Simulation summary

CsOs2O6 (I41/amd), neutral O vacancy, 36-atom cell, from the pure elements; r2SCAN; defect formation energy 3.14 eV
orthorhombic nickel germanide; PBE; unit cell dimension a 5.393 Å; b 3.486 Å; c 5.842 Å; density 7.944 g cm⁻³; mean distance to the closest neighbouring atom 2.353 Å; shortest interatomic distance d_min 2.353 Å; vs experiment: a = 5.4, b = 3.45, c = 5.85 Å (powder, X-ray diffraction, on the paper's own axes)
orthorhombic magnesium cobaltite (MgCo2O4) (Cmcm, no. 63); r2SCAN+rVV10; volume per atom 8.5 A^3/atom
(0001)-oriented delta-Al3Ni2 surface, 4.9 Å film; LDA; density of states within about 0.2 eV of the Fermi energy 0.342 states/eV per atom
trigonal ordered W0.5Mo0.5N (P3m1, no. 156), neutral Mo vacancy, under +1% of biaxial strain in the (0001) plane, 36-atom cell; PBE; avg. 1NN radial relaxation around the defect (+ outward, − inward) 0.042 Å; greatest distance moved by any host atom 0.155 Å
HfZrO4 (P21/m), (010) surface, 5.4 Å film; HSE06@PBE; EA 1.78 eV
PtNiSi2 (Pmc21), (010) surface, 5.8 Å film; PBE; work function Φ 4.73 eV
PbMgSe2 (R-3m), (11-20) surface, 8.1 Å film; PBEsol; surface formation energy 0.46 J/m^2
Co5Pd (Cm), neutral Co vacancy (site 4 of 5), 36-atom cell; r2SCAN; density of states within about 0.4 eV of the Fermi energy 0.836 states/eV per atom; spin polarization around the Fermi energy -68.21 %; M_tot per cell 54 μ_B; largest local spin magnetic moment μ_spin 2.001 μ_B
hexagonal TaPbS2 (P63/mmc, no. 194), substitutional Bi on the Pb site, 1 in 8; r2SCAN; density of states within about 0.4 eV of the Fermi energy 0.285 states/eV per atom
(11-20)-oriented rhombohedral RuPdSi4 surface (R-3m, no. 166), 8.1 Å film; r2SCAN; work function Φ 4.68 eV
ZrCuSiAs (P4/nmm), (100) surface, 7.3 Å film; PBE; work function Φ 4.52 eV
(110)-oriented α-copper indium diselenide surface, 4.2 Å film; PBE; calculated bandgap 1.23 eV; vs experiment: bulk CuInSe2 (I-42d): band gap = 1.06 eV
SrGaSnH (P3m1), P substituting for Sn, 1 in 9; PBE+D3 (remark: doubtful); M_tot per cell 0.000 μ_B; largest local spin magnetic moment μ_spin 0.000 μ_B
trigonal LiCuSn2 (P-3m1, no. 164); PBE; density of states within about 0.2 eV of the Fermi energy 0.346 states/eV per atom; Fermi velocity averaged over the Fermi surface 9.201 10⁵ m/s
(10-10)-oriented 2H-aluminum phosphide surface, 16.7 Å film; r2SCAN; IP 5.90 eV
gallium phosphide (GaP), neutral interstitial H, 32-atom cell; PBE; greatest distance moved by any host atom 0.506 Å
hexagonal SrCuSb (P63/mmc, no. 194), neutral Cu vacancy, 24-atom cell, from the pure elements; PBEsol; defect formation energy 0.28 eV
Ga2SeS (P63mc), sheet, 2 layers; r2SCAN+D3(BJ) (remark: doubtful); IP 6.22 eV
(001)-oriented monoclinic KSbSe2 surface (P2/c, no. 13), 18.8 Å film; rev-vdW-DF2; calculated minimum direct energy gap 1.141 eV
rhombohedral TaNbMoCo9 (R3m, no. 160); PBEsol; formation enthalpy -0.20 eV atom⁻¹
defect chalcopyrite zinc thiogallate (I-4, no. 82), substitutional Al on the Zn site, 1 in 5; r2SCAN; substitution energy 1.14 eV
(11-20)-oriented rhombohedral In3Al2P4As surface (R3m, no. 160), 6.1 Å film; PBEsol+D3(BJ); IP 5.26 eV
trigonal InGa2Bi3 (P3m1, no. 156), neutral Bi vacancy (next to 3 Ga and 1 In), 24-atom cell; PBEsol; density of states within about 0.4 eV of the Fermi energy 0.353 states/eV per atom
cubic ordered Ge0.125Si0.875 (P-43m, no. 215), neutral interstitial Cu, 32-atom cell, Si-rich; SevenNet-l3i5 (machine-learned potential); defect formation energy 1.19 eV
(001)-oriented fcc cobalt surface, 14.1 Å film; WC; calculated bandgap 0.00 eV; vs experiment: bulk Co (A1, Fm-3m): band gap = 0 eV (metallic, no gap)
monoclinic Bi4S4BrCl3 (Pm, no. 6); LAK; hole effective mass (harmonic mean over directions) 0.764 m_0
(11-20)-oriented rhombohedral ZrRuN2 surface (R-3m, no. 166), 5.0 Å film; PBE; work function Φ 4.04 eV
Zr2Se3Te (Cm), sheet, 1 layer; LDA (remark: doubtful); density of states within about 0.2 eV of the Fermi energy 0.154 states/eV per atom
Bi3SbS2Te3Se (Cm); r2SCAN+D3(BJ); formation enthalpy -0.31 eV atom⁻¹
In6Ga2Se6TeS, two-dimensional crystal; r2SCAN; formation enthalpy -0.63 eV atom⁻¹
2H-tungsten diselenide (P63/mmc, no. 194), neutral Se interstitial, under +2.4% of biaxial strain in the (0001) plane, 24-atom cell; PBE+D3(BJ); greatest distance moved by any host atom 0.309 Å